Formula  Space group  System  lab value  Functional  Remark  Result
orthorhombic In$_2$Ga$_3$P$_2$As$_3$  #44  at 2 GPa  -  PET-OMat-S (machine-learned potential)  -  volume 24.0 Å³/atom
W4S7Se  P3m1  +2.4% biaxial strain in the (0001) plane  -  PBE+D3(BJ)  -  energy relative to the unstrained cell 17.79 meV/atom; mean in-plane stress, positive in tension 6.440 GPa
zirconium tin sulfide (Zr$_3$SnS$_8$)  -  free-standing 2D crystal  -  optB86b-vdW  -  ionization energy 6.61 eV
rhombohedral Cd$_5$SeTe$_4$  #160  -2.4% isotropic strain within the (0001) plane  -  PBEsol  doubtful: the gap is so narrow that the bands may be inverted  mean electron mass 0.05 m_e
Na3As-type Na$_3$Sb  -  +1.5% isotropic strain within the (0001) plane  -  r²SCAN  without LO-TO splitting  top optical phonon 203 cm-1
V2Sn2S7Se  Cm  spins ferromagnetic  -  revPBE  -  net moment 0.16 μB/atom
MnGeN2  P3m1  -  -  LDA  not the ground state  net moment 0.54 μB/atom
monoclinic scandium indium aluminum nitride (Sc$_2$InAl$_3$N$_6$)  #8  -  -  TPSS  -  mean electron mass 0.58 m_e
trigonal tin chloride (SnCl$_3$)  #162  -  -  PBE+D3(BJ)  -  volume 27.7 Å³/atom
HfTa3Si2Ge2  Pm  at 3 GPa  -  PBEsol  -  density of states within about 0.2 eV of the Fermi level 0.547 states/eV per atom
orthorhombic Au-Cu-Ni-Sn compound AuCuNiSn  #25  -  -  PBEsol  -  volume 15.0 Å³/atom
tetragonal zirconium titanium nitride (ZrTiN$_2$)  #123  -  -  PBEsol  -  density 6.489 g/cm³; mean distance to the nearest neighbour 2.197 Å; lattice constant a 3.120 Å; lattice constant c 4.394 Å; mean distance from the Zr site to its 6 nearest neighbours 2.203 Å
In2AsSb  P-4m2  -  -  PBEsol  -  energy of formation 0.02 eV/atom
tetragonal Ni-Cu compound Ni$_2$Cu  #139  +2% isotropic strain within the (001) plane  -  LDA (VWN)  -  calculated band gap 0.00 eV
body-centered cubic Ag  -  -  Ag (Fm-3m): volume 17.05 Å³/atom (293 K, diffraction)  AM05  -  volume 17.0 Å³/atom
monoclinic platinum cobalt boride (Pt$_3$CoB$_4$)  #6  -  -  PBEsol  -  density 13.61 g/cm³; mean distance to the nearest neighbour 1.998 Å; lattice constant a 3.652 Å; lattice constant b 3.146 Å; lattice constant c 7.315 Å; β of the conventional cell 93.26 °
Ni5Cu3In4  P3m1  -2% uniaxial strain along [0001]  -  PBEsol  -  volume 13.6 Å³/atom
trigonal zirconium telluride (ZrTe$_2$)  #164  -  -  optB88-vdW  -  density of states within about 0.2 eV of the Fermi level 0.290 states/eV per atom; mean Fermi velocity 4.166 10⁵ m/s
A15 Nb$_3$Ge  -  -  volume 17.25 Å³/atom (diffraction)  MACE-MPA-0 (machine-learned potential)  -  volume 17.1 Å³/atom
tetragonal barium zirconium tantalum oxide (Ba$_2$ZrTaO$_6$)  #123  uniaxial strain ∥ [100]: -2%  -  PBEsol  -  density of states within about 0.2 eV of the Fermi level 0.179 states/eV per atom; energy relative to the unstrained cell 6.028 meV/atom; uniaxial stress, positive in tension -7.092 GPa
monoclinic TaNbP$_2$O$_{10}$  #6  -  -  r²SCAN  doubtful  mean electron mass 6.43 m_e
trigonal Mn-Ni compound MnNi$_2$  #164  -  -  MEAM (force field)  -  lowest optical phonon at the zone centre (negative if imaginary) 123.0 cm⁻¹
orthorhombic scandium tantalum oxide (Sc$_3$TaO$_7$)  #20  -  -  PBEsol  -  volume 11.6 Å³/atom
Sn2AlTaO6  P4/mmm  -  -  rSCAN  -  volume 12.0 Å³/atom
cubic strontium magnesium silver nitride (SrMgAgN)  #216  -  -  PBE  -  volume 19.7 Å³/atom
tetragonal Cr-Tl compound Cr$_2$Tl  #139  uniaxial strain ∥ [001]: +0.5%  -  LDA  -  lowest optical phonon at the zone centre (negative if imaginary) 121.2 cm⁻¹
tetragonal gallium aluminum arsenide (Ga$_2$Al$_3$As$_5$)  #119  +0.8% isotropic strain within the (001) plane  -  revPBE+D3(BJ)  -  volume 22.5 Å³/atom
full-Heusler Ni$_2$MnSn  -  -  -  BLYP  -  density of states within about 0.2 eV of the Fermi level 0.652 states/eV per atom; mean Fermi velocity 4.389 10⁵ m/s; spin polarisation near the Fermi level -29.60 %; largest spin moment on one atom 3.549 μB
WSSe  R3m  -  -  LDA  -  volume 18.4 Å³/atom
rhombohedral zirconium titanium nitride (Zr$_3$TiN$_4$)  #166  -  -  optB88-vdW  doubtful: it includes the strain energy of another functional's geometry  energy of formation -1.95 eV/atom
NiO  Fm-3m  -  shear modulus 90.8 GPa (at 298 K, from the elastic constants), Young's modulus 231.9 GPa (single crystal, 298 K), ordered moment 1.81 μB (single crystal, for Ni, spin moment gS, neutron diffraction), Poisson's ratio 0.28 (single crystal, 298 K)  r2SCAN+rVV10  not the ground state  shear modulus (Hill average) 100.7 GPa; Young's modulus (Hill average) 262.4 GPa; largest spin moment on one atom 1.668 μB; Poisson's ratio (Hill average) 0.303
HfTaN2  P-6m2  +0.5% uniaxial strain along [0001]  -  PET-OMAD-S (machine-learned potential)  -  volume 10.9 Å³/atom